With GGA-PBE, we obtain for GaAlInP2As (Cm) (remark: doubtful: it includes the strain energy of another functional's geometry) a ΔEf of -0.38 eV/atom.

Calculations on a slab model of the (112̄0) surface of SrPbCl₄ (film thickness ~8 Å, {110}-oriented with respect to the parent cubic axes, Ge in place of the outermost Pb) with GGA-PBE yield an IP of 6.40 eV.

With r²SCAN, we obtain for a (100)-oriented Rb₂PdAgF₆ surface (I4/mmm, #139) (6.1 Å thick) (remark: doubtful: it includes the strain energy of another functional's geometry) a specific surface energy of 0.42 J m-2.

Calculations on Cs2MnHF5 (I4mm) with GGA-PBEsol yield a Cs₂MnF₆–Cs₂MnH₆ mixing energy (Fm3̄m endmembers as reference) of -22.94 meV atom⁻¹.

When AlAs (F-43m) is measured, the volume is 22.67 Å³/atom (diffraction). Calculations on zinc-blende AlAs (F-43m) with PET-MAD-S 1.6+D3(BJ) (machine-learned potential) yield a volume of 22.6 Å³ per atom.

Calculations on a (100)-oriented Ag₂CuSn surface (Pmmn, #59) (4.7 Å thick) with GGA-PBE yield a specific surface energy of 0.63 J m-2.

Calculations on the (100) surface of Nb3B2 (P4/mbm) (12.3 Å film) with GGA-PBEsol yield a specific surface energy of 3.50 J m-2.

With GGA-PBEsol, we obtain for ordered Sn₀.₇₅Si₀.₂₅O₂ (P2, #3) (remark: doubtful) a direction-averaged hole mass mh (harmonic mean) of 2.268 m_0.

With GGA-PBEsol, we obtain for ZnSiN₂ (R3m, #160) a calculated largest spacing between adjacent energy levels near the Fermi level of 0.684 eV and a calculated HOMO-LUMO energy gap ΔEHL of 0.684 eV.

With GGA-PBE, we obtain for SnGeSi₂O₈ (P1, #1) a ΔEf of -2.13 eV/atom.

With GGA-PBE, we obtain for In substituting for Si in Pt2Si (I4/mmm) (1 in 8) (remark: doubtful) a ΔE_sub of 1.82 eV.

Experiment gives Al (Fm-3m) a mean surface energy of 0.98 J/m² (crystal-vapor). With PET-OMAD-S (machine-learned potential), we obtain for a (111)-oriented Al surface (21.0 Å thick) a specific surface energy of 0.95 J m-2.

With r²SCAN, we obtain for Ga₄Al₃InSb₈ (R3m, #160) (remark: doubtful: it includes the strain energy of another functional's geometry) a ΔEf of -0.23 eV/atom.

Calculations on Bi substituting for As (next to 4 Ga) in Ga2AlAs3 (P3m1) (1 in 12) with revPBE yield a calculated HOMO-LUMO energy gap ΔEHL of 0.154 eV.

Calculations on ordered Cs₀.₅K₁.₅Se₃ (Cm, #8) with GGA-PBE yield a bulk modulus B0 of 13 GPa.

Calculations on neutral Vac_O (site 1 of 3) in Ta₂O₅ (Cmmm, #65) (in the tantalum-rich limit, using a cell of 28 atoms) with r²SCAN yield an E_f of 1.94 eV.